Simulation summary

MnNiGe (manganese nickel germanide) (P63/mmc), aluminum atom occupying a germanium lattice site (Al_Ge), -2% biaxial strain in the (0001) plane (indexed on the ordered cell), 8.33% Al doping by DFT-PBE -> a-axis length 4.003 Å, lattice parameter c 5.315 Å, average nearest-neighbor distance at the 3-coordinate dopant site 2.321 Å, relative change in mean atomic volume -0.073 %
ZnO (zinc oxide), (10-10) slab, 8.5 Å slab by PBE0@PBE -> ionization energy 7.8 eV [measured: ionisation energy 7.82 eV ((10-10) face)]
BaSrF2Cl2 (Imma) by HSE06@PBE -> calculated maximum bandgap in the neighbourhood of the Fermi energy 7.105 eV, calculated E_gap (HOMO-LUMO) 7.105 eV
EuCo2Si2 (I4/mmm), (101) surface, 3.6 Å film by DFT-PBE -> surface energy γ 1.8 J/m2